DFT results

Q: What does RPA@r²SCAN give for Ag1 Cu3 Mo2 Ti2 (#99)?
A: The ΔEf is 0.14 eV atom⁻¹.

Q: What does DFT (PBEsol) give for Ag3 Mn3 S8 V1 (#166) (+1.5% (0001) biaxial strain)?
A: The mean density of states in a window of roughly ±0.4 eV centred on EF is 0.559 states/eV per atom, the near-EF spin polarization is 18.90 %, the max. atomic spin moment ms is 3.309 μ_B, the strain energy is 1.321 meV/atom and the average in-plane stress (tensile positive) is 0.775 GPa.

Task: estimate the HSE06 hybrid DFT result for BaHOBr (P63mc).
Answer: me* 0.37 m_0

Task: estimate the DFT-LDA result for As2 Fe1 Pd1 Sr1 (#22).
Answer: mean density of states in a window of roughly ±0.4 eV centred on EF 0.620 states/eV per atom and max. atomic spin moment ms 2.084 μ_B

Q: What does DFT (PBEsol) give for α-Co (#194) (moments aligned ↑↑↓↓)?
A: The net magnetic moment μ is 0.00 μ_B/atom.
When Co (P63/mmc) is measured, the saturation moment per atom is 1.72 μB (bulk).

Task: estimate the CAM-B3LYP result for Ag3 As1 O4 (#161) (+1% strain along [11-20], no Poisson relaxation).
Answer: theoretical band gap 4.51 eV
As measured, unstrained Ag3 As1 O4 (P-43n) has a band gap of 1.55 eV (powder, diffuse reflectance).

Task: estimate the PBEsol+SOC result for Ca3 Nb2 O9 Sn1 (#164).
Answer: mean density of states in a window of roughly ±0.4 eV centred on EF 0.263 states/eV per atom

Task: estimate the DFT (PBEsol) result for Nb1 P1 S2 Sr1 (#123).
Answer: ΔEf -1.06 eV atom⁻¹

Task: estimate the rVV10 result for C32H30O8S2 (#2) (remark: without LO-TO splitting).
Answer: ω_max(Γ) 3126 1/cm

Q: What does HSE06@PBE give for B2 C2 Li1 Na1 (#187) ([0001] axis strained uniaxially by +3%)?
A: The theoretical direct band gap is 1.684 eV.

Q: What does G0W0+BSE give for O8 S1 Se1 Te2 (#8) ([010] axis strained uniaxially by +0.5%)?
A: The binding energy of the lowest Q = 0 exciton is 0.482 eV, the EX (lowest bright state) is 4.312 eV and the refractive index n at 589 nm with electron-hole interaction is 2.225.

Q: What does rev-vdW-DF2 give for Mo2 Se4 Te2 W1 (#156) ([11-20] axis strained uniaxially by +2.4%)?
A: The me* is 0.71 m_0.

Q: What does DFT-LDA give for Pt2 Ta1 W3 (#65)?
A: The mean density of states in a window of roughly ±0.2 eV centred on EF is 0.561 states/eV per atom.

Q: What does rVV10 give for C14H12O8S4 (#2) (+2% (001) biaxial strain) (remark: doubtful)?
A: The me* is 3.18 m_0.

Task: estimate the SCAN result for Co3 Fe1 Mn1 Ni3 (#99) (+2.4% (001) biaxial strain).
Answer: mean density of states in a window of roughly ±0.2 eV centred on EF 0.636 states/eV per atom, near-EF spin polarization -54.81 % and max. atomic spin moment ms 3.425 μ_B

Q: What does SOGGA give for Ba3 N2 (#164)?
A: The volume is 28.2 Å³/atom.

Q: What does MACE-MPA-0 (machine-learned potential) give for PtPd2Ge4 (R-3m)?
A: The lowest optical phonon frequency at Γ (imaginary shown as negative) is 35.10 1/cm.

Q: What does r²SCAN+rVV10 give for Nb1 Se5 Te3 W3 (#156) ([0001] axis strained uniaxially by +3%)?
A: The mean density of states in a window of roughly ±0.4 eV centred on EF is 0.256 states/eV per atom, the strain energy is 2.556 meV/atom and the σ (uniaxial, tension positive) is 1.084 GPa.

Q: What does HSE06+D3 give for C4H6N6S3 (#15)?
A: The mass per unit volume is 1.685 g/cm³, the average nearest-neighbor distance is 1.238 angstrom, the lattice parameter a is 13.16 angstrom, the lattice parameter b is 8.603 angstrom, the c-axis length is 8.154 angstrom and the conventional-cell β is 90.36 deg.

Q: What does r2SCAN meta-GGA give for alpha-La2WO6 (under biaxial strain of -2.25% in the (001) plane, other dimensions fixed)?
A: The theoretical direct band gap is 3.358 eV.

Q: What does HSE06 hybrid DFT give for ZrPt6Ag (P4/mmm) (+2.4% biaxial strain in the (001) plane, other dimensions held)?
A: The mean density of states in a window of roughly ±0.2 eV centred on EF is 0.667 states/eV per atom.

Q: What does DFT (PBEsol) give for CaAs (P-62m) (-1% uniaxial strain along [0001])?
A: The volume is 25.4 Å³/atom.
Experiment gives unstrained CaAs (P-62m) a volume of 26.39 Å³/atom (diffraction).

Q: What does r2SCAN meta-GGA give for Ni4 Ti3 (#139)?
A: The lattice parameter a is 3.078 angstrom, the c-axis length is 19.11 angstrom, the mass per unit volume is 6.941 g/cm³ and the average nearest-neighbor distance is 2.491 angstrom.

Task: estimate the DFT (PBEsol) result for Mn1 Ni12 Pt3 (#123).
Answer: net magnetic moment μ 0.73 μ_B/atom